Calculations on valence-band holes in FeSbSe in P21/c with r2SCAN with spin–orbit coupling (remark: The undoped crystal's own electrons and holes change the coefficient by 10 μV/K or more up to 10¹⁹ per cm³ at 600 K and up to 10²⁰ at 900 K, and the second set's often at heavier doping and lower temperature too. Those values, of which some even have their sign reversed, hang on the gap, and on giving electrons and holes the same relaxation time. r2SCAN usually makes a gap too narrow) yield a highest power factor over relaxation time (300 K) of 19 ×10¹⁰ W/(m K² s), a highest power factor over relaxation time (600 K) of 24 ×10¹⁰ W/(m K² s) and a highest power factor over relaxation time (900 K) of 24 ×10¹⁰ W/(m K² s).
With r2SCAN+U, we obtain for SrNiSe2O8 in R-3 a rms displacement along one axis at 298 K (Sr) of 0.124 Å, a rms displacement along one axis at 298 K (Ni) of 0.082 Å, a rms displacement along one axis at 298 K (Se) of 0.078 Å and a rms displacement along one axis at 298 K (O) of 0.106 Å.
Calculations on Zr6O11 in Pmm2 with r²SCAN yield a formation energy of -3.56 eV/atom.
With r2SCAN+U and HSE06, we obtain for MoNiO4 in Cmcm a strongest infrared line of 738 cm-1, a strongest infrared line's intensity of 1400 km/mol, a total infrared intensity of 3993 km/mol and a highest polar longitudinal frequency of 993 cm-1.
With r2SCAN+rVV10, we obtain for 4H-SnSe2 (300 K) a lattice thermal conductivity of 7.0 W/(m K), an isotopically pure lattice thermal conductivity of 7.1 W/(m K), a lattice thermal conductivity in 100 nm grains of 4.6 W/(m K), a lattice thermal diffusivity of 4.6 mm²/s, an isochoric heat capacity of 1.51 MJ/(m³ K) and a heat capacity weighted anharmonic linewidth percent of frequency of 1.5. In experiments on SnSe2 (P-3m1), the thermal conductivity is 6.9 W/(m K) (single crystal, in the basal plane, 300 K, laser flash).
Calculations on La3ZnAlS7 in P63 with r²SCAN yield an isochoric specific heat at 298 K of 0.371 J/(g K).
Calculations on In5AgO8 in F-43m (300 K) with r²SCAN yield a cubic forces at classical thermal displacements percent of harmonic of 19, a four phonon percent of heat carrying phonons scattering of 9 and a tunnelling percent of conductivity of 14.
Calculations on HgAg2SiSe2S2 in C2 with r²SCAN yield a mean on site force constant (Ag) of 47 N/m, a mean on site force constant (Hg) of 59 N/m, a mean on site force constant (Si) of 247 N/m, a mean on site force constant (Se) of 126 N/m and a mean on site force constant (S) of 142 N/m.
Calculations on Ba4SeS3 in Cmmm (at 300 K) with r2SCAN+rVV10 yield a cubic forces at classical thermal displacements percent of harmonic of 19, a four phonon percent of heat carrying phonons scattering of 8 and a tunnelling percent of conductivity of 3.
Calculations on Cu2ZnSnS4 in I-42m (at 300 K) with r²SCAN yield a lattice thermal conductivity of 9.8 W/(m K), an isotopically pure lattice thermal conductivity of 9.9 W/(m K), a lattice thermal conductivity in 100 nm grains of 4.1 W/(m K), a lattice thermal diffusivity of 5.1 mm²/s, an isochoric heat capacity of 1.91 MJ/(m³ K) and a heat capacity weighted anharmonic linewidth percent of frequency of 2.0. Measurements on it find a thermal conductivity of 3 W/(m K) (300 K, measured total conductivity of a poor electrical conductor).
With r2SCAN+rVV10, we obtain for Au2CaSiTe4 in I222 an energy above hull of 96 meV/atom, a cohesive energy of 3.53 eV/atom, a density of 6.60 g/cm³ and a formation energy with spin-orbit coupling of -0.426 eV/atom.
With r²SCAN, we obtain for HfTiO4 in P-1 a strongest infrared line of 481 cm-1, a strongest infrared line's intensity of 1409 km/mol, a total infrared intensity of 8433 km/mol and a highest polar longitudinal frequency of 831 cm-1.